SrSWO6 in P3
functional: DFT-HSE06
remark: without LO-TO splitting
top optical phonon: 1039 cm⁻¹

CdSnSrZn2 in No. 44
functional: DFT-PBEsol
remark: without LO-TO splitting
top optical phonon: 189 cm⁻¹

Al5P4Sb in I-4, -4.5% biaxial strain in the (001) plane
functional: DFT-PBEsol
remark: without LO-TO splitting
top optical phonon: 455 cm⁻¹

CuLaSi in No. 194
functional: DFT-PBEsol
remark: without LO-TO splitting
top optical phonon: 293 cm⁻¹

Hg4SSe3 in No. 38, at 4 GPa
functional: MACE-MPA-0 (machine-learned potential)
remark: without LO-TO splitting
top optical phonon: 255 cm⁻¹

CoIn2 in No. 140
functional: DFT-HSE06
remark: doubtful; without LO-TO splitting
top optical phonon: 237 cm⁻¹

Te2V in No. 164
functional: rVV10
remark: without LO-TO splitting
top optical phonon: 248 cm⁻¹

AgCu3MgSn in No. 160
functional: DFT-PBEsol
remark: without LO-TO splitting
top optical phonon: 298 cm⁻¹

Cu4InLa in No. 216, +2% biaxial strain in the (001) plane
functional: DFT-r2SCAN
remark: without LO-TO splitting
top optical phonon: 206 cm⁻¹

BaCo2Sn2 in No. 139, on the lattice of BaIr2Sn2
functional: DFT-r2SCAN
remark: without LO-TO splitting
top optical phonon: 213 cm⁻¹

Se3TaTeZr in No. 156, at 4 GPa
functional: rVV10
remark: without LO-TO splitting
top optical phonon: 269 cm⁻¹

Zn4SSe2Te in I-42m
functional: DFT-r2SCAN
remark: without LO-TO splitting
top optical phonon: 292 cm⁻¹

As2Mg2PSbSi2 in No. 5, -1.5% biaxial strain in the (001) plane
functional: DFT-r2SCAN
remark: without LO-TO splitting
top optical phonon: 465 cm⁻¹

CrN in No. 189
functional: DFT-PBEsol
remark: without LO-TO splitting
top optical phonon: 745 cm⁻¹
observed: CrN (Fm-3m): highest zone-centre phonon 403 cm⁻¹ (film, 300 K, far-infrared ellipsometry)

ScMoN3 in Ama2, +4.5% biaxial strain in the (100) plane, other dimensions held
functional: DFT-r2SCAN
remark: without LO-TO splitting
top optical phonon: 889 cm⁻¹

O6PbPdPt2 in No. 65
functional: DFT-PBEsol
remark: without LO-TO splitting
top optical phonon: 628 cm⁻¹

In3Ti in No. 139
functional: DFT-HSE06
remark: without LO-TO splitting
top optical phonon: 199 cm⁻¹

AgCs3K2Sb2 in No. 166, -1.5% biaxial strain in the (0001) plane
functional: DFT-HSE06
remark: without LO-TO splitting
top optical phonon: 172 cm⁻¹

ilmenite-type CaO3Sn
functional: DFT-r2SCAN
remark: without LO-TO splitting
top optical phonon: 624 cm⁻¹

Sn7C in Pm, +3.6% shear strain between [001] and [010]
functional: DFT-r2SCAN
remark: without LO-TO splitting
top optical phonon: 523 cm⁻¹

TaFeNiAl in F-43m, on the lattice of TaFeIrAl
functional: DFT-PBEsol
remark: without LO-TO splitting
top optical phonon: 273 cm⁻¹

GaNi2Sc2 in No. 71, on the lattice of Sc2Ni2Si
functional: DFT-r2SCAN
remark: without LO-TO splitting
top optical phonon: 295 cm⁻¹

Au2Ba2Ge4SbSn in No. 38
functional: DFT-HSE06
remark: without LO-TO splitting
top optical phonon: 191 cm⁻¹

RhSn2 in Fm-3m
functional: HISS
remark: without LO-TO splitting
top optical phonon: 171 cm⁻¹